Simulation summary

silica [C222$_1$, orthorhombic] (+3.6% shear strain between [100] and [010]) was studied in DD-r²SCANH, where its calculated smallest direct gap equals 10.56 eV. In experiments on unstrained SiO2 (P42/mnm), the optical gap is 8.75 eV (single crystal, 290 K, optical absorption threshold).

Mg$_2$Be$_2$SSe$_3$ [P3m1, trigonal] was studied in B3LYP, where its calculated smallest direct gap equals 4.456 eV.

Within GW (G₀W₀@PBE), CsHO [Cmc21] (+1.5% biaxial strain in the (001) plane) is found to have a calculated smallest direct gap of 5.855 eV.

Pb$_2$MgSSe$_2$ [Imm2, orthorhombic] was studied in DFT-HSE06, where its calculated smallest direct gap equals 1.672 eV.

Li$_2$PbGeS$_4$ [I$\bar{4}$2m, tetragonal] was studied in DFT-HSE06, where its calculated smallest direct gap equals 3.092 eV.

magnesium nitride [P$\bar{3}$m1, trigonal] was studied in DSH, where its calculated smallest direct gap equals 3.244 eV. As measured, Mg3N2 (Ia-3) has a band gap of 2.8 eV.

the strontium sodium nitride SrNaN [Cmcm, orthorhombic] was studied in DFT-HSE06, where its calculated smallest direct gap equals 0.200 eV.

Within LC-ωPBE, ZnAlSbTe [R3m, rhombohedral] is found to have a calculated smallest direct gap of 6.385 eV.

silver nitrate [R3c, rhombohedral] was studied in DFT-PBEsol, where its calculated smallest direct gap equals 1.609 eV.

Within DFT-r2SCAN, CsGeO6I [P312] (on the lattice of RbGeO6I) is found to have a calculated smallest direct gap of 3.599 eV.

B3 zinc oxide was studied in r²SCAN+rVV10, where its calculated smallest direct gap equals 1.075 eV. In the lab, it shows a band gap of 3.27 eV (zinc blende).

CsRbTeSe [P3m1, trigonal] was studied in N12-SX, where its calculated smallest direct gap equals 1.949 eV and its hole mass (harmonic mean over directions) equals 1.911 m_e.

aluminum nitride [P4$_2$/mnm, tetragonal] was studied in HSE03, where its calculated smallest direct gap equals 5.001 eV. Measurements on AlN (F-43m) find a smallest direct gap of 5.93 eV (film, spectroscopic ellipsometry).

lead metastannate [R$\bar{3}$c, rhombohedral] was studied in QSGW, where its calculated smallest direct gap equals 4.647 eV. As measured, PbSnO3 (Fd-3m) has a band gap of 2.8 eV (powder, UV-vis diffuse reflectance).

Within B3PW91, CsK2InCl6 [R3] (+1% biaxial strain in the (0001) plane) is found to have a calculated smallest direct gap of 5.564 eV.

AcScSO6 [P312] was studied in HSE12+SOC, where its calculated smallest direct gap equals 4.773 eV.

Within r²SCAN0, bismuth sulfoiodide [P3m1, trigonal] is found to have a calculated smallest direct gap of 3.526 eV. Experiment gives BiSI (Pnma) a smallest direct gap of 1.63 eV (room-temperature photoluminescence peak).

Within rev-vdW-DF2, SrCu2SiS3Se [P1] (-0.8% biaxial strain in the (001) plane) is found to have a calculated smallest direct gap of 1.449 eV.

CsAu2Cl2I [P21/m] was studied in DD-RSH-CAM, where its calculated smallest direct gap equals 3.119 eV.

Within HISS, stannite copper zinc germanium sulfide [I$\bar{4}$2m, tetragonal] (+2.4% uniaxial strain along [001]) is found to have a calculated smallest direct gap of 2.382 eV, an energy relative to the unstrained cell of 2.213 meV/atom and a uniaxial stress, positive in tension of 1.615 GPa. Experiment gives unstrained Cu2ZnGeS4 (stannite, I-42m) a band gap of 2.25 eV (300 K, direct).

BaMn2Bi2 [I4/mmm] (at 2 GPa) was studied in optB88-vdW (remark: doubtful: the gap is so narrow that the bands may be crossed or inverted), where its calculated smallest direct gap equals 0.259 eV.

MgSbTe$_2$Br [C2/m, monoclinic] was studied in r²SCAN0, where its calculated smallest direct gap equals 2.689 eV.

the rubidium sodium indium fluoride Rb$_2$NaInF$_6$ [I4/m, tetragonal] (+3.6% biaxial strain in the (110) plane, other dimensions held) was studied in TASK, where its calculated smallest direct gap equals 8.238 eV.

SrCa$_5$P$_3$At$_3$ [Cm, monoclinic] (at 6 GPa) was studied in rev-vdW-DF2, where its calculated smallest direct gap equals 1.640 eV.

Within r²SCAN0, Sc5In3N8 [Pmmm] is found to have a calculated smallest direct gap of 2.832 eV.

Within DFT-PBEsol, the rubidium lithium rhodium bromide Rb$_2$LiRhBr$_6$ [P$\bar{3}$m1, trigonal] (+2% uniaxial strain along [11-20]) is found to have a calculated smallest direct gap of 1.422 eV.

Within SCAN0, ferroelectric LiTaO3 [R3c] (+0.8% biaxial strain in the (10-10) plane) is found to have a calculated smallest direct gap of 6.362 eV. When unstrained LiTaO3 (R3c) is measured, the smallest direct gap is 4.9 eV (298 K).

Within N12, Pb5SnTe6 [C2/m] is found to have a calculated smallest direct gap of 0.515 eV.

Within MGGAC, SbSeCl [R3m, rhombohedral] is found to have a calculated smallest direct gap of 1.502 eV.

Within DFT-r2SCAN, the cesium bismuth oxide Cs$_2$Bi$_2$O$_5$ [P1, triclinic] (remark: doubtful: this method may have relaxed the cell to another structure than the given one) is found to have a calculated smallest direct gap of 2.528 eV.

Within DFT-HSE06, BaWSe4 [I41/amd] (-2% biaxial strain in the (001) plane) is found to have a calculated smallest direct gap of 1.623 eV.

KBr3 [P-1] was studied in optB86b-vdW, where its calculated smallest direct gap equals 1.755 eV.